Computed values

When caustic soda [Pbcm] (biaxially strained by +1.5% in the (010) plane, cell otherwise fixed) is calculated with DFT (PBEsol), the electron band mass is 0.43 m_0. We ran r2SCAN meta-GGA on K3TaNb2O9 [Cm] (+3% (001) biaxial strain) and found that its electron band mass is 0.57 m_0. We ran DFT (PBE) on Mo2CuAl [P4/mmm] and found that its product of resistivity and electron mean free path in the ab plane is 8.388 10⁻¹⁶ Ω m² and its product of resistivity and electron mean free path along the c direction is 12.88 10⁻¹⁶ Ω m². When NaPdPSe4 [I4/mcm] (-1.5% (100) biaxial strain) is calculated with DFT (PBEsol), the mean atomic volume is 25 Å^3/atom. We ran DFT-LDA on Sb4S3Te3 [Immm] (at 2 GPa) and found that its mean atomic volume is 25 Å^3/atom. We ran HSE06 hybrid DFT on Nd2PdO4 [I4/mmm] and found that its calculated Eg is 0.0 eV. When SrCaZr2O6 [Fm-3m] is calculated with rSCAN, the electron band mass is 0.52 m_0. When Mn6NiAlC2 [P4/mmm] is calculated with PET-OMat-S (machine-learned potential), the formation energy from the elements is -0.1 eV per atom. We ran DFT-LDA on α-trigermanium tetranitride (+1% (0001) biaxial strain) and found that its min. optical phonon freq. at Γ (imag. as negative) is 114.3 cm⁻¹ and its ε∞ (isotropic average) is 5.104. When monoclinic hafnium dioxide (P = 2.5 GPa) is calculated with DFT (PBEsol) (remark: doubtful), the reciprocal of the direction-averaged inverse hole effective mass is 3.050 m_0. We ran r2SCAN meta-GGA on aluminum orthotantalate [I41md] and found that its formation energy from the elements is -3.2 eV per atom. When RhCo3 [Cmmm] (biaxially strained by +1.6% in the (010) plane, cell otherwise fixed) is calculated with revPBE, the total magnetic moment per atom is 1.5 μB per atom. When Mn3S2Se [I-4m2] (-3.6% (001) biaxial strain) is calculated with PET-OMat-S (machine-learned potential) (remark: not the ground state), the total energy per atom referenced to zero strain is 9.276 meV atom⁻¹ and the mean biaxial stress (tension positive) is -1.661 GPa. We ran DFT-LDA on LaNiSi [I41md] (-2% (001) biaxial strain) and found that its mean atomic volume is 19 Å^3/atom. We ran MACE-MPA-0+D3(BJ) (machine-learned potential) on ScPb2AsO6 [Imm2] (remark: doubtful) and found that its mean atomic volume is 12 Å^3/atom. When cubic lanthanum aluminum oxide [Pm-3m] is calculated with TPSS, the calculated lowest direct band-gap energy E_dir is 3.621 eV. As measured, LaAlO3 (R-3c) has a band gap of 5.6 eV (single crystal, optical measurement). When HfTi2WO8 [Imm2] is calculated with MACE-MPA-0 (machine-learned potential), the bulk modulus is 186 GPa. When Ba2ZrTiO6 [P4mm] (-1% (110) biaxial strain) is calculated with rev-vdW-DF2, the calculated lowest direct band-gap energy E_dir is 2.476 eV. We ran PET-OMat-S (machine-learned potential) on Co2IrSi6 [P-3m1] and found that its min. optical phonon freq. at Γ (imag. as negative) is 83.72 cm⁻¹. We ran EAM (force field) on Co5Cu3 [P-6m2] and found that its min. optical phonon freq. at Γ (imag. as negative) is 44.84 cm⁻¹. When hexagonal Ta5Si3 [P63/mcm] is calculated with PET-OMat-S (machine-learned potential), the mean atomic volume is 16 Å^3/atom. When Ta5Si3 (I4/mcm) is measured, the volume is 15.76 Å³/atom (diffraction). We ran PBE+D3(BJ) on cadmium(II) telluride ([001] axis strained uniaxially by +1.2%) (remark: without LO-TO splitting) and found that its highest-frequency Γ mode without LO–TO splitting is 143 cm⁻¹. As measured, unstrained CdTe (F-43m) has a highest zone-centre phonon of 141 cm⁻¹ (Raman scattering). We ran PET-OMat-S (machine-learned potential) on NbV3O8 [Cmmm] and found that its VRH shear modulus G is 97.08 GPa, its E_Hill is 253.3 GPa, its VRH Poisson's ratio is 0.305, its longitudinal wave speed cL in a polycrystal is 8.551 km/s, its speed of sound (shear waves, polycrystal) is 4.532 km/s and its Debye temperature from elastic constants is 679.3 K. We ran DFT (PBEsol) on Mg3CdZn2O6 [Cm] (+2.4% biaxial strain in the (001) plane) and found that its total energy per atom referenced to zero strain is 6.535 meV atom⁻¹ and its mean biaxial stress (tension positive) is 3.445 GPa. When KBi2 [Fd-3m] is calculated with DFT-LDA, the formation energy from the elements is -0.4 eV per atom. We ran DFT (PBE) on LiAg2Al [P4/mmm] (+0.5% (001) biaxial strain) and found that its unit-cell parameter a is 3.230 angstrom, its unit-cell edge length c is 6.172 angstrom, its mass density is 6.438 g/cm³, its mean NN distance is 2.753 angstrom, its shortest center-to-vertex distance in the Li coordination polyhedron is 2.749 angstrom and its distance from lithium to the furthest atom in its first coordination sphere is 2.749 angstrom. We ran DFT (PBE) on wurtzite aluminum monophosphide [P63mc] (remark: without LO-TO splitting) and found that its highest-frequency Γ mode without LO–TO splitting is 426 cm⁻¹. We ran DFT (PBEsol) on HgP4 [P21/c] and found that its formation energy from the elements is 0.0 eV per atom. We ran DFT (PBEsol) on Li7TaO6 [R3] and found that its mean atomic volume is 9 Å^3/atom. We ran DFT (PBE) on Bi3V3N8 [Pm] ([100] axis strained uniaxially by -2.4%) and found that its distance from bismuth to the furthest atom in its first coordination sphere is 2.315 angstrom and its avg. transverse strain εT is 0.545 %. We ran DFT (PBEsol) on hafnium titanate [P21/m] and found that its mean atomic volume is 11 Å^3/atom. When MgZn2O3 [P3m1] (-0.75% biaxial strain in the (0001) plane) is calculated with PW91, the calculated lowest direct band-gap energy E_dir is 1.266 eV. When MgZn2O3 (alloy, P63mc) is measured, the band gap is 3.99 eV (film, optical transmission).